Calculated properties

* YSb2O4Cl in No. 123: DFT-r2SCAN volume per atom 16 Å^3/atom
* Th2Ni2LaN5 in No. 71: DFT-r2SCAN volume per atom 14 Å^3/atom
* AlZn2CuS4 in No. 62: r2SCAN+rVV10 volume per atom 19 Å^3/atom
* moncheite (platinum ditelluride): r2SCAN+rVV10 volume per atom 25 Å^3/atom; vs experimental value: volume 24.43 Å³/atom (diffraction)